Computed values

CrAlB<sub>3</sub> in Cm, #8 by SCAN (remark: doubtful) → D(E) averaged from about 0.2 eV below to about 0.2 eV above E<sub>F</sub> 0.140 states/eV per atom
ZnSnO3 in R3m by HSE06 → calculated lowest direct bandgap 1.215 eV; vs experimental value: ZnSnO3 (R-3): optical gap = 3.7 eV (at an unstated temperature, by optical absorption)
KLaHf2S6 in P4/mmm by HSE06 → calculated VBM–CBM gap 1.11 eV
TlBiSe<sub>2</sub> in R-3m, #166, at 1.5 GPa by r²SCAN → electron effective mass m* 0.12 m_e
LaGa<sub>2</sub> in P6/mmm, #191, on the lattice of LaCu2 by PBE → D(E) averaged from about 0.2 eV below to about 0.2 eV above E<sub>F</sub> 0.603 states/eV per atom, mean Fermi speed 4.532 10⁵ m/s
GeBi<sub>2</sub>Sb<sub>2</sub>Te<sub>7</sub> in P3m1, #156, -1% biaxial strain in the (0001) plane by LDA (remark: doubtful: the gap is so narrow that the bands may be inverted) → electron effective mass m* 0.11 m_e
orthorhombic MgSiN2 in Pna21, +1.6% biaxial strain in the (001) plane by PBE+D3 → calculated VBM–CBM gap 3.77 eV; vs experimental value: unstrained MgSiN2 (Pna21): band gap = 5.6 eV (X-ray emission and absorption)
ScPb<sub>2</sub>NbO<sub>6</sub> in Amm2, #38 by PBEsol (remark: doubtful) → smallest first-neighbour distance of lead 2.390 Å
Mn<sub>6</sub>IrNi in P-6m2, #187 by MACE-MPA-0 (machine-learned potential) → average volume per atom 11.5 Å³ per atom
Cd<sub>4</sub>HgSe<sub>5</sub> in R3m, #160 by Stillinger-Weber (force field) → modulus of rigidity (Hill average) 28.37 GPa, VRH Young's modulus 72.24 GPa, C11 93.90 GPa, C12 34.28 GPa, C13 31.23 GPa, C33 96.95 GPa
Cs<sub>2</sub>S<sub>3</sub> in Cmc2<sub>1</sub>, #36 by r²SCAN → lattice parameter a 7.726 Å, length of lattice vector b 11.14 Å, lattice parameter c 8.175 Å, mass density 3.417 g/cm^3, average nearest-neighbor distance 2.631 Å; vs experimental value: a = 7.712, b = 10.939, c = 8.111 Å (diffraction, on the paper's own axes), density = 3.47 g/cm³
LuNbO4 in P-4m2 by PBEsol → lattice parameter a 3.536 Å, lattice parameter c 5.306 Å, mass density 8.305 g/cm^3, average nearest-neighbor distance 2.065 Å
Ta<sub>3</sub>Nb<sub>3</sub>CN<sub>5</sub> in Cm, #8 by PBEsol → D(E) averaged from about 0.4 eV below to about 0.4 eV above E<sub>F</sub> 0.271 states/eV per atom
PbSrTi<sub>2</sub>O<sub>6</sub> in P4mm, #99 by PBE+U → calculated VBM–CBM gap 2.30 eV; vs experimental value: Pb0.5Sr0.5TiO3 (alloy): optical gap = 3.55 eV (film)
Mo4Se7S in Cm by PBE+D3(BJ) → hole conductivity effective mass (directional harmonic mean) 0.899 m_e
ScNbAs2 in P-6m2, at 10 GPa by LDA → average volume per atom 17.1 Å³ per atom